Calculated properties

| Crystal | Space group | Case | Method | Result | measured |
|---|---|---|---|---|---|
| Pt5IrGe2Si | Pm | - | PBE | density of states within about 0.2 eV of the Fermi energy 0.436 states/eV per atom | - |
| C15 ZrFe2 | Fd-3m | -2.25% uniaxial deformation along [110], cell otherwise fixed | PBE | density of states within about 0.2 eV of the Fermi energy 0.726 states/eV per atom; spin polarisation of the electronic states near the Fermi level -15.17 %; maximum spin magnetic moment on a single atom 1.854 Bohr magnetons | ZrFe2 (Fd-3m): ordered moment 2.11 μB (for Fe, leaving out a diffuse negative magnetisation, at 4.2 K, by polarised neutron diffraction, on a single crystal) |
| triclinic AlCu | P-1 | - | PBE | density of states within about 0.2 eV of the Fermi energy 0.218 states/eV per atom | - |
| monoclinic SnSi4C2Ge3 | Cm | uniaxial [001] strain of +2% | revPBE | density of states within about 0.2 eV of the Fermi energy 0.128 states/eV per atom | - |